Calculated properties

1. Ba2Ni(OH)6 (space group P21/c): r2SCAN+U average volume per atom 10.6 Å³/atom [observed: volume 10.58 Å³/atom (298 K, diffraction)]
2. aluminum telluride (AlTe) (space group R-3m): HSE06+D3 computed direct gap Eg^dir 2.35 eV, theoretical density 4.35 g/cc, energy relative to the most stable decomposition products 19 meV per atom
3. hafnium gallium nitride (Hf2GaN) (space group P63/mmc): r2SCAN meta-GGA net magnetization 0.00 μ_B/atom
4. lanthanum nickel indium boride (La4Ni2InB6) (space group R-3m): r2SCAN meta-GGA net magnetization 0.00 μ_B/atom